DFT results

We ran DFT (PBEsol) on zinc telluride and found that its length of lattice vector a is 6.068 angstrom, its density is 5.737 g/cm3, its mean distance to the closest neighbouring atom is 2.628 angstrom and its mean interatomic distance between tellurium and its 4 nearest neighbouring atoms is 2.628 angstrom. Experiment gives ZnTe (F-43m) a = 6.104 Å (300 K) and a density of 5.636 g/cm³ (zincblende).
We ran DFT (r2SCAN) on TiTaRuAl5 (P4/mmm, No. 123) and found that its length of lattice vector a is 3.808 angstrom, its lattice parameter c is 8.418 angstrom, its density is 6.321 g/cm3, its mean distance to the closest neighbouring atom is 2.693 angstrom and its mean interatomic distance between tantalum and its 12 nearest neighbouring atoms is 2.820 angstrom.
When Ca2AgAl7 (P4mm, No. 99) is calculated with DFT (r2SCAN), the length of lattice vector a is 4.209 angstrom and the lattice parameter c is 11.63 angstrom.
When In-site Se (Se_In) in IGZO (R3m, No. 160) (1 out of 4) is calculated with DFT (r2SCAN), the length of lattice vector a is 3.328 angstrom, the lattice parameter c is 25.68 angstrom, the mean distance between the dopant and its 6 nearest neighbours is 2.235 angstrom and the per-atom volume change ΔV/V0 is 0.741 %.
We ran DFT (r2SCAN) on Al-site Zn (Zn_Al) (site 1 of 3) in GaAl3Sb4 (Cc, No. 9) (1 out of 12) and found that its length of lattice vector a is 8.709 angstrom, its b-axis length is 17.45 angstrom, its lattice parameter c is 7.530 angstrom, its mean distance between the dopant and its 4 nearest neighbours is 2.630 angstrom and its per-atom volume change ΔV/V0 is -0.396 %.
When Co-site Ni (Ni_Co) in L12 TiCo3 (Pm-3m, No. 221) (1 out of 24) is calculated with DFT (PBEsol), the length of lattice vector a is 3.529 angstrom, the mean distance between the dopant and its 12 nearest neighbours is 2.503 angstrom and the per-atom volume change ΔV/V0 is 0.083 %.
When Y6Sb5Se (C2/m, No. 12) is calculated with DFT (r2SCAN), the length of lattice vector a is 7.529 angstrom, the b-axis length is 13.02 angstrom, the lattice parameter c is 7.521 angstrom, the density is 5.837 g/cm3, the mean distance to the closest neighbouring atom is 3.053 angstrom and the β angle of the conventional unit cell is 109.5 deg.
When IrCuB (Fdd2, No. 43) is calculated with DFT (PBEsol), the length of lattice vector a is 8.604 angstrom, the b-axis length is 9.849 angstrom and the lattice parameter c is 6.507 angstrom. As measured, it has a = 8.728, b = 9.963, c = 6.483 Å (diffraction, on the paper's own axes).
When a (100) slab of CaCuP2 (slab thickness of about 10 Å, surface indexed in the ordered cell) is calculated with DFT (PBEsol), the length of lattice vector a is 4.277 angstrom, the b-axis length is 15.46 angstrom, the mean distance to the closest neighbouring atom is 2.439 angstrom and the thickness between the outermost atoms is 8.195 angstrom.
When USeTe (Pnma) is calculated with DFT (PBEsol), the length of lattice vector a is 7.717 angstrom, the b-axis length is 4.163 angstrom, the lattice parameter c is 9.148 angstrom, the density is 10.05 g/cm3, the mean distance to the closest neighbouring atom is 2.956 angstrom and the minimum atomic pair distance r_min is 2.841 angstrom.
When Hf2Fe2Zn (P4/mbm, No. 127) is calculated with DFT (PBEsol), the length of lattice vector a is 6.347 angstrom and the lattice parameter c is 3.762 angstrom.
We ran DFT (r2SCAN) on TiVC2 (P6_3/mmc, No. 194) and found that its length of lattice vector a is 2.994 angstrom, its lattice parameter c is 9.764 angstrom, its density is 5.381 g/cm3, its mean distance to the closest neighbouring atom is 2.104 angstrom and its minimum atomic pair distance r_min is 2.092 angstrom.
When Zr-site Hf (Hf_Zr) in ZrIrGa5 (P4/mmm, No. 123) (1 out of 4) is calculated with DFT (PBEsol), the length of lattice vector a is 4.209 angstrom, the lattice parameter c is 6.636 angstrom, the mean distance between the dopant and its 14 nearest neighbours is 2.957 angstrom and the per-atom volume change ΔV/V0 is -0.167 %.
We ran DFT (r2SCAN) on In-site Mo (Mo_In) in indium(III) antimonide (1 out of 16) and found that its length of lattice vector a is 6.535 angstrom, its mean distance between the dopant and its 4 nearest neighbours is 2.657 angstrom and its per-atom volume change ΔV/V0 is -0.971 %.
When Ti-site Sc (Sc_Ti) in TiVFeCo (F-43m, No. 216) (1 out of 8) is calculated with DFT (r2SCAN) (remark: doubtful), the length of lattice vector a is 5.894 angstrom, the mean distance between the dopant and its 8 nearest neighbours is 2.614 angstrom and the per-atom volume change ΔV/V0 is 1.388 %.
We ran DFT (r2SCAN) on a sheet of SnGeBi4Te8 and found that its length of lattice vector a is 4.389 angstrom, its b-axis length is 7.614 angstrom and its thickness between the outermost atoms is 11.15 angstrom.